First-principles data

We ran PBEsol on MgHg3STe3 (Pm) and found that its Debye temperature derived from elastic moduli is 145.6 K. When neutral interstitial oxygen (O_{i}) in Hf3ZrCN3 (Pm-3m) (32-atom cell, from the pure elements) is calculated with r2SCAN, the formation energy is -0.36 eV. We ran HSE06 on the (10-10) Sc3Pd2Zn3 surface (P-62m) (17.9 Å film) (remark: doubtful: it includes the strain energy of another functional's geometry) and found that its surface formation energy is 1.60 J/m². When NaLiMnBr4 (I-4) is calculated with r2SCAN, the shear modulus (VRH average) is 2.17 GPa, the modulus of elasticity (Hill average) is 5.95 GPa, the C11 is 12.42 GPa, the C12 is 6.32 GPa, the C13 is 7.54 GPa and the C33 is 7.28 GPa. When trirutile NiTa2O6 is calculated with PBEsol, the highest spin magnetic moment among all atomic sites is 1.559 μ_B. As measured, it has an ordered moment of 1.93 μB (tri-rutile, for Ni, 2 K, neutron powder diffraction). We ran LDA on the (001) surface of YNi4Sn6 (I-42m) (9.3 Å film) and found that its DOS within ~0.2 eV of EF is 0.609 states/eV per atom. We ran r2SCAN+SOC on neutral antisite zinc on the bismuth sublattice (ZnBi) in Ti6ZnBi (Pm-3) (32-atom cell) and found that its DOS within ~0.4 eV of EF is 1.295 states/eV per atom. We ran r2SCAN on neutral antisite tin on the tellurium sublattice (SnTe) (site 2 of 2) in SnSTe (C2) (24-atom cell, from the pure elements) and found that its formation energy is 0.10 eV. When iridium on the ruthenium site (IrRu) in NbRuPt2 (P4/mmm) (1 in 8) is calculated with optB88-vdW, the DOS within ~0.4 eV of EF is 0.590 states/eV per atom. We ran r2SCAN+rVV10 on the (010) In2CrTeO8 surface (Cmmm) (6.9 Å film) and found that its IP is 6.94 eV. We ran HISS on Sr4MnRe3Si4 (I-42m) (remark: not the ground state) and found that its average volume per atom is 24.4 Å³ per atom. When the (100) MgPt2Al surface (I4/mmm) (10.2 Å film) is calculated with r2SCAN, the DOS within ~0.2 eV of EF is 0.398 states/eV per atom. When the (10-10) Ti10Sn7 surface (P-31m) (14.1 Å film) is calculated with HISS (remark: doubtful: it includes the strain energy of another functional's geometry), the surface formation energy is 1.69 J/m². We ran vdW-DF3-opt2 on NaIrS2 (P-3m1) and found that its harmonic average of the effective mass of holes over crystal directions is 0.901 m_0, its shear modulus (VRH average) is 41.55 GPa, its modulus of elasticity (Hill average) is 105.8 GPa, its C11 is 174.6 GPa and its C12 is 61.33 GPa. When a neutral boron vacancy defect (VB) in a sheet of BSe (36-atom cell, B-rich) is calculated with WC (remark: doubtful: it includes the strain energy of another functional's geometry), the formation energy is 1.86 eV. When the (110) surface of Ta3Nb5 (P4/mmm) (4.6 Å film) is calculated with HSE06, the work function Φ is 4.48 eV.